## triclinic W3O4F10 (P1, triclinic)
r²SCAN+D4 results
volume: 14.5 Å³/atom

## tetragonal ThPrAsTe (P4/mmm, tetragonal)
r²SCAN+rVV10 results
energy of formation: -1.55 eV/atom

## orthorhombic EuICl (Pnma, orthorhombic)
r²SCAN+rVV10 results
bulk modulus: 37 GPa

## orthorhombic LiKSe (Pnma, orthorhombic)
HSE06 results
calculated least direct gap: 3.36 eV
density: 2.61 g/cm³
energy above competing phases: 39 meV/atom

## tetragonal Zn4Ni2Ce (I4/mmm, tetragonal)
the learned potential PET-OMATPES, at its own relaxed structure and not DFT's results
volume in a learned potential, at its own relaxed structure: 15.01 Å³ per atom
formation energy in a learned potential, at its own relaxed structures: -0.241 eV per atom
energy above rivals in a learned potential, at its own relaxed structures: 95 meV per atom

## monoclinic NiKO2 (C2/c, monoclinic)
r2SCAN results
density: 3.03 g/cm³
cohesive energy: 4.12 eV/atom

## rhombohedral CuSbCl6 (R3, rhombohedral)
r²SCAN+rVV10 results
energy of formation: -0.87 eV/atom

## orthorhombic NiHoO3
PBE results
density: 8.45 g/cm³
energy above competing phases: -16 meV/atom
states at Fermi level: 0.17 per eV per atom

## orthorhombic CrRbCl3 (Imma, orthorhombic)
r²SCAN+U+rVV10 results
volume: 30.4 Å³/atom

## tetragonal MoNbSr2O6 (I4/m, tetragonal)
HSE06+D3 results
net moment: 0.00 μB/atom

## wurtzite MnTe
a test of r²SCAN+rVV10's magnetic order (no splitting calculated) results
mean altermagnetic splitting in HSE06: 0.000 eV

## orthorhombic VO (Cmcm, orthorhombic)
r²SCAN+U+rVV10 results
energy of formation: -2.13 eV/atom
measured: VO (Fm-3m): formation enthalpy = -100 kcal/mol (298 K)

## tetragonal CuMn (P4/nmm, tetragonal)
r²SCAN+rVV10 results
density: 7.73 g/cm³
cohesive energy: 3.86 eV/atom
states at Fermi level: 0.34 per eV per atom

## tetragonal PbAu2Ca2 (P4/mbm, tetragonal)
r2SCAN results
volume: 24.9 Å³/atom
measured: volume = 24.72 Å³/atom (293 K, diffraction)

## Y3Au3Sb4 (I-43d)
r²SCAN+rVV10 results
energy of formation: -0.94 eV/atom

## monoclinic TaI4Br (C2/m, monoclinic)
HSE06 results
calculated least direct gap: 1.82 eV